DFT results

Compound, Symmetry, Case, Method, Remark, Result, expt.
ScPd2Ga, Cmcm, -, PBEsol, -, density 8.431 g/cm³; mean distance to the nearest neighbour 2.612 Å; lattice constant a 3.367 Å; lattice constant b 10.52 Å; lattice constant c 7.283 Å; mean distance from the Pd site to its 9 nearest neighbours 2.766 Å, -
Ti2Ru4Ni2Al3Si, I4mm, -1% biaxial strain in the (001) plane, r2SCAN, -, lattice constant a 4.227 Å; lattice constant c 17.39 Å; density 7.763 g/cm³; mean distance to the nearest neighbour 2.527 Å; shortest distance from Al to its first shell of neighbours 2.516 Å; longest distance from Al to its first shell of neighbours 3.021 Å, -
Rb2CdGeSe4, I-4, on the lattice of K2CdGeSe4, TPSSh, -, calculated band gap 2.52 eV, -
Sn2Ta2O7, C2/m, -, SevenNet-0 (machine-learned potential), -, volume 14.2 Å³/atom, Sn2Ta2O7 (Fd-3m): volume 13.04 Å³/atom (diffraction)
In8Pb2AsP3, Pm, -, HSE06, -, calculated band gap 0.00 eV, -
Ni3AgCu2Au2, R3m, -, r2SCAN, doubtful: it includes the strain energy of another functional's geometry, formation energy 0.13 eV/atom, -
IrRh6In, P4/mmm, -, r2SCAN, "doubtful: the average over energy may be far from the value at the Fermi level itself, and can even change the other way", density of states within about 0.2 eV of the Fermi level 0.834 states/eV per atom, -
CsSn4Bi3, P4/mmm, -, HSE06, doubtful, density of states within about 0.2 eV of the Fermi level 0.314 states/eV per atom, -
Li5NI2, Immm, -, TASK, -, calculated band gap 3.82 eV, -
Sr2CN2H2, P-3m1, -, RPA@r²SCAN, -, formation energy -0.76 eV/atom, -
Au2HgGeTe2S2, C2, -, PET-OMAD-S+D3(BJ) (machine-learned potential), -, formation energy -0.02 eV/atom, -
PbB2O4, Cccm, -, PBEsol, -, lowest optical phonon at the zone centre (negative if imaginary) -33.86 cm⁻¹; onset of strong absorption (10 per μm) 3.289 eV; reflectance at 589 nm 13.44 %; refractive index at 589 nm 2.158; extinction coefficient at 589 nm 0.000; refractive index at 193 nm 2.146, -
LaIrPdSb2, P4/nmm, -1.5% uniaxial strain along [001], PBEsol, -, "density of states within about 0.2 eV of the Fermi level 0.420 states/eV per atom; energy relative to the unstrained cell 1.779 meV/atom; uniaxial stress, positive in tension -1.296 GPa", -
Ti3VCrN5, R3m, -, AM05, -, density of states within about 0.2 eV of the Fermi level 0.503 states/eV per atom; spin polarisation near the Fermi level 5.48 %; largest spin moment on one atom 2.037 μB, -
CuInBr4, I-4, -, AM05, without LO-TO splitting, highest zone-center phonon 214 cm-1, -
C14H14N4O6, P-1, at 3 GPa, PET-OMat-S+D3(BJ) (machine-learned potential), -, volume 7.9 Å³/atom, "C14H14N4O6 (P-1) at ambient pressure: volume 9.12 Å³/atom (100 K, diffraction)"
MnCo2B4, Immm, spins parallel, LDA, -, volume 7.3 Å³/atom, -
Fe2Pt2Pd5, C2/m, spins alternating (010) planes, OFR2, -, magnetic moment 0.00 μB/atom, -
Fe4Pt3Co, C2/m, -, r2SCAN, -, formation energy -0.26 eV/atom, -
coesite (SiO2), -, -1% biaxial strain in the (100) plane, non-SCC DFTB (tight binding), -, volume 10.9 Å³/atom, unstrained SiO2 (C2/c): volume 12.71 Å³/atom (diffraction)
BaLaFeTiO6, I-4, -, r2SCAN, not the ground state, magnetic moment 0.50 μB/atom, -
BaSrY2O5, P-1, "+1.5% biaxial strain in the (001) plane, other dimensions held", HSE06, -, calculated smallest direct gap 4.769 eV, -
AgZrNO, P4/mmm, -, revTPSS, -, density of states within about 0.2 eV of the Fermi level 0.231 states/eV per atom; mean Fermi velocity 6.222 10⁵ m/s, -
Ta3Pb, I-42m, -, r2SCAN, -, volume 20.0 Å³/atom, -
YAu4Ag2, I4/mmm, -, r2SCAN, -, formation energy -0.42 eV/atom, -
NaGaCl3Br, P1, on the lattice of AgGaCl3Br, PBEsol, -, mean distance to the nearest neighbour 2.287 Å; mean distance from the Na site to its 4 nearest neighbours 2.704 Å, -
Ti2Au2AlIn, P-4m2, -, LDA, -, lowest optical phonon at the zone centre (negative if imaginary) 92.26 cm⁻¹, -
Co6Pd2Sn3Sb, Pmm2, -, PBEsol, -, density 9.199 g/cm³; mean distance to the nearest neighbour 2.525 Å; lattice constant a 4.284 Å; lattice constant b 5.044 Å; lattice constant c 8.723 Å; mean distance from the Co site to its 10 nearest neighbours 2.548 Å, -
karrooite (MgTi2O5), Cmcm, +3.6% shear strain between [010] and [100], GFN1-xTB (tight binding), -, hole mass (harmonic mean over directions) 0.764 m_e; energy relative to the unstrained cell 2.588 meV/atom; shear stress 2.316 GPa, -
LaLi3Al2, P6/mmm, -, PBEsol+SOC, -, density of states within about 0.2 eV of the Fermi level 0.731 states/eV per atom, -
Cr7Ge, Pm-3, +1% biaxial strain in the (111) plane, LDA, -, density of states within about 0.2 eV of the Fermi level 0.989 states/eV per atom, -
BaSrSnO4, Cmc2_1, -, r2SCAN, -, formation energy -2.65 eV/atom, -